First-principles data

In the lab, SiO2 (P3221) shows a shear modulus of 44.3 GPa (295 K, Voigt-Reuss-Hill average of measured elastic constants), a Young's modulus of 76 GPa (quartz, single crystal, whisker, along whisker axis), a C11 of 87 GPa (quartz, single crystal, 298 K, adiabatic), a C12 of 7.04 GPa (quartz, trigonal, single crystal, 298 K) and a C13 of 11.94 GPa (296 K, ultrasonic pulse-echo). Calculations on alpha-quartz SiO2 (P3221) with PBEsol yield a VRH shear modulus G of 39.46 GPa, a VRH-averaged elastic modulus E of 83.81 GPa, a c11 of 75.32 GPa, a c12 of 5.51 GPa and a c13 of 8.47 GPa.

Calculations on B2 RuZr with PET-MAD-S 1.6 (machine-learned potential) yield a VRH shear modulus G of 61.87 GPa, a VRH-averaged elastic modulus E of 161.9 GPa, a c11 of 292.9 GPa, a c12 of 64.45 GPa, a c44 of 39.99 GPa and a Poisson's ratio (Voigt–Reuss–Hill average) of 0.308.

With PET-OMat-S (machine-learned potential), we obtain for CoRuSi2 (P4/mmm, No. 123) a VRH shear modulus G of 91.93 GPa, a VRH-averaged elastic modulus E of 242.4 GPa, a c11 of 349.5 GPa, a c12 of 171.3 GPa, a c13 of 147.3 GPa and a c33 of 374.2 GPa.

Calculations on ordered Mg0.75Zn0.25O (Pm-3m, No. 221) ((001) plane strained biaxially by -3%) with PBEsol yield a VRH shear modulus G of 121.8 GPa, a VRH-averaged elastic modulus E of 300.9 GPa, an E_strained − E_unstrained of 19.55 meV per atom, an avg. in-plane stress (+ = tension) of -11.26 GPa and a Poisson's ratio (Voigt–Reuss–Hill average) of 0.235.